Calculated properties

Compound & Symmetry & Case & Method & Calculated band gap [eV] & experimental value \\
\hline
monoclinic Ni$_{3}$Se$_{4}$ & - & - & DFT (PBEsol) & 0.00 & band gap = 0 eV (metallic, no gap) \\
MgGa2SiN4 & I-42m & (100) surface, 6.8 Å film & hybrid DFT (HSE06) & 0.71 & - \\
InCa$_{3}$N$_{3}$ (0001) surface & P6$_{3}$/m & 10.0 Å film & hybrid DFT (HSE06) & 1.71 & - \\
Cd$_{4}$NaAs$_{3}$ (11-20) surface & R-3m & 4.4 Å film & hybrid DFT (HSE06) & 1.19 & - \\
W$_{3}$Se$_{2}$ & I4/mmm & - & HISS & 0.00 & - \\
In$_{3}$ZrHf$_{3}$ & P6$_{3}$/m & - & HISS & 0.00 & - \\
CaCs$_{2}$I$_{4}$ (100) surface & I4/mmm & 6.0 Å film & DFT (PBEsol) & 4.02 & - \\
Hg$_{2}$MgS$_{3}$ & Cmc2$_{1}$ & - & HSE12 & 2.04 & - \\